Simulation summary

NaClO3 (P213) by PBEsol => C33 49.8 GPa, C44 11.8 GPa, C66 11.8 GPa [experimental value: C44 = 11.7 GPa (single crystal, 293 K, ultrasonic)]
layered lithium cobalt oxide (R-3m) by rVV10 => C33 218 GPa, C44 53.7 GPa, C66 121 GPa
cobalt triphosphide skutterudite by r2SCAN+D3 => C33 356 GPa, C44 128 GPa, C66 128 GPa
manganese aluminate spinel by rev-vdW-DF2 => C33 262 GPa, C44 92.3 GPa, C66 92.3 GPa [experimental value: C44 = 124.9 GPa (single crystal, Brillouin scattering)]
LaRu4Sb12 (Im-3) by r2SCAN+D3 => C33 218 GPa, C44 46.2 GPa, C66 46.2 GPa
CaIrO3 (Cmcm) by vdW-DF3-opt2 => C33 345 GPa, C44 66.4 GPa, C66 75.1 GPa
fluorite CdF2 (Fm-3m) by HSEsol => C33 198 GPa, C44 23.9 GPa, C66 23.9 GPa [experimental value: C44 = 21.8 GPa]
beta-GaS (P63/mmc) by PBE0 => C33 2.1 GPa, C44 0.9 GPa, C66 41.1 GPa [experimental value: C33 = 36 GPa (295 K, ultrasound), C44 = 9.96 GPa, C66 = 44.3 GPa (Brillouin scattering by Polian et al.)]
rhombohedral antimony telluride (R-3m) by LDA => C33 57.9 GPa, C44 39.8 GPa, C66 32.9 GPa
gray arsenic (R-3m) by OFR2 => C33 45.4 GPa, C44 46.5 GPa, C66 50.1 GPa [experimental value: C33 = 59.1 GPa (α-As), C44 = 22.57 GPa (295 K, quoted from Pace et al.), C66 = 50 GPa (single crystal, ultrasonic pulse echo)]
B1 calcium telluride by PBE+D3 => C33 99.3 GPa, C44 18.7 GPa, C66 18.7 GPa
δ-aluminum oxyhydroxide (Pmn2_1) by r2SCAN+D3 => C33 377 GPa, C44 180 GPa, C66 136 GPa